Simulation summary

When MnI2 (CdI2 type, P-3m1) is measured, the ordered moment is 4.6 μB (for Mn, helimagnetic phase). According to GGA-PBE, monoclinic manganese iodide [#12] has a largest single-site spin moment (m_max) of 4.247 μB. Experiment gives unstrained NaF (NaCl structure, Fm-3m) a band gap of 11.6 eV. According to GW (G0W0@PBE), rock salt sodium fluoride [#225] (biaxially strained by -2% in the (001) plane) has a theoretical band gap Eg of 11.09 eV. Experiment gives BAs (F-43m) a volume of 13.63 Å³/atom (diffraction). At the revPBE+D3(BJ) level, wurtzite boron arsenide [#186] shows a cell volume per atom of 13.2 A^3/atom. At the GGA-PBE level, SrCaF4 [P4/mmm] shows a lowest optical phonon frequency at Γ (imaginary shown as negative) of 132.0 cm^-1, a relative permittivity εr (electronic contribution, averaged over directions) of 2.238, a directionally averaged long-wavelength refractive index of 1.496 and an extraordinary minus ordinary refractive index of 0.000.